Computed values

PBEsol run on NaIO3 (Pmn21) finished: heat of formation = -1.0 eV atom⁻¹ [experimental value: NaIO3 (Pnma): formation enthalpy -481.8 kJ/mol, or -0.9987 eV/atom (298.15 K, National Bureau of Standards evaluation of thermochemical measurements)]
r2SCAN run on GeSn4C (Cm), under 1.5 GPa finished: a-axis lattice constant = 13.68 Å, unit-cell edge length b = 4.097 Å, c = 5.941 Å, ρ_calc = 6.157 g/cm3, avg. NN distance rNN = 2.290 Å, shortest Ge nearest-neighbour distance = 1.975 Å
r2SCAN run on tetragonal rutile SnO2 finished: mean atomic volume = 12 A^3/atom [experimental value: volume 11.92 Å³/atom (diffraction)]
r²SCAN+SOC run on CaLaPdZn2 (Imm2), biaxially strained by +2.4% in the (100) plane, cell otherwise fixed finished: D(E) averaged from about 0.2 eV below to about 0.2 eV above EF = 0.673 states/eV per atom, E_strained − E_unstrained = 9.684 meV/atom, average in-plane stress (σxx + σyy)/2 (tensile > 0) = 2.691 GPa
SCAN+rVV10 run on delafossite LaCuO2, +2.4% (0001) biaxial strain finished: E_strained − E_unstrained = 10.30 meV/atom, average in-plane stress (σxx + σyy)/2 (tensile > 0) = 3.784 GPa
MACE-MPA-0 (machine-learned potential) run on ordered ZrTe0.5S0.5 (Pmc21) finished: bulk modulus B0 = 87 GPa
PET-OMat-S (machine-learned potential) run on Sc2S3 (C2/m) finished: lowest optical-branch frequency at the BZ center (negative for an imaginary mode) = 117.1 cm⁻¹
AM05 run on Ta2VMo (Fm-3m) (remark: without LO-TO splitting) finished: highest phonon wavenumber at q = 0 (without LO–TO splitting) = 249 cm⁻¹
MACE-MPA-0 (machine-learned potential) run on ZrVO4 (Pc) finished: mean atomic volume = 11 A^3/atom
SevenNet-l3i5 (machine-learned potential) run on BaReN3 (Cmcm), on the lattice of BaMnN3 finished: lowest optical-branch frequency at the BZ center (negative for an imaginary mode) = 59.70 cm⁻¹
mBEEF run on RbNaCdTe2 (I-4m2) finished: electron effective mass = 0.21 m0
BLYP run on ZrS (I41md) (remark: without LO-TO splitting) finished: highest phonon wavenumber at q = 0 (without LO–TO splitting) = 318 cm⁻¹
r²SCAN+SOC run on ScSnTe (P4/nmm), at 2 GPa finished: mean atomic volume = 25 A^3/atom
TASK run on ordered Zr0.5Ti0.5S2Br2 (C2) finished: directionally averaged hole effective mass (harmonic mean) = 3.354 m0
PBEsol run on Sn4S7O (P1) finished: electron effective mass = 0.32 m0
r2SCAN run on Cs2TiCl6 (P-3m1) finished: ε(0) = 7
PBEsol run on Y2NaAgS4 (Pm) finished: heat of formation = -1.6 eV atom⁻¹
HSE06 run on SrCaTi2SnO8 (Cm) finished: lowest optical-branch frequency at the BZ center (negative for an imaginary mode) = 37.52 cm⁻¹
HSE06 run on ordered AlP0.5As0.25Sb0.25 (Pmm2) finished: computed bandgap = 1.1 eV
DD-RSH-CAM run on 3R-MoSe2 (R3m), +1.2% (0001) biaxial strain finished: computed direct gap Eg,dir = 1.731 eV [experimental value: unstrained MoSe2 (P63/mmc): smallest direct gap 1.47 eV (single crystal, optical absorption)]
HSE06 run on LiHf2N3 (P-3m1) finished: computed direct gap Eg,dir = 3.786 eV
MACE-MPA-0 (machine-learned potential) run on Hf2TaAl (P4/mmm) finished: bulk modulus B0 = 152 GPa
PBEsol run on Ca4AsTe2Cl (I4/mmm) finished: directionally averaged hole effective mass (harmonic mean) = 0.588 m0, Voigt–Reuss–Hill shear modulus = 23.59 GPa, Young's modulus (Voigt–Reuss–Hill average) = 58.61 GPa, C11 = 96.84 GPa, C12 = 15.89 GPa
LC-ωPBE run on insoluble anhydrite (CaSO4), uniaxially strained by +1.6% along [100] finished: computed bandgap = 13.8 eV
LDA run on InGaBi2S2 (Cm) finished: computed bandgap = 0.3 eV
PBEsol run on Ga2Al3P3As2 (R3m), +1% biaxial strain in the (0001) plane finished: computed bandgap = 1.2 eV
HSE06 run on NaCuAl2O4 (R-3m), superlattice with 1/1 periodicity finished: median photon energy hν for optical transitions = 13.48 eV
BLYP run on Ti2RhPtGa2 (P-6m2), biaxially strained by +2.4% in the (0001) plane, cell otherwise fixed finished: D(E) averaged from about 0.2 eV below to about 0.2 eV above EF = 0.639 states/eV per atom, E_strained − E_unstrained = 18.79 meV/atom, average in-plane stress (σxx + σyy)/2 (tensile > 0) = 7.551 GPa
N12 run on MnRu2Sn (R-3m) finished: D(E) averaged from about 0.4 eV below to about 0.4 eV above EF = 0.666 states/eV per atom, highest spin moment of any atom = 3.059 Bohr magnetons [experimental value: MnRu2Sn (Fm-3m): ordered moment 3.4 μB (for Mn, 15 K, neutron powder diffraction)]
PET-OMAD-S (machine-learned potential) run on Cu2HgGeSe3Te (Cm) finished: heat of formation = -0.2 eV atom⁻¹
r²SCAN+D3(BJ) run on ZrSnS2Te2 (P3m1) finished: D(E) averaged from about 0.2 eV below to about 0.2 eV above EF = 0.162 states/eV per atom, Voigt–Reuss–Hill shear modulus = 15.74 GPa, Young's modulus (Voigt–Reuss–Hill average) = 40.28 GPa, C11 = 87.30 GPa, C12 = 33.30 GPa, C13 = 15.06 GPa
HSE06 run on Mg4Zn2S4TeSe (Cm) finished: shortest Se nearest-neighbour distance = 2.479 Å, longest Se bond length in the first coordination shell = 2.592 Å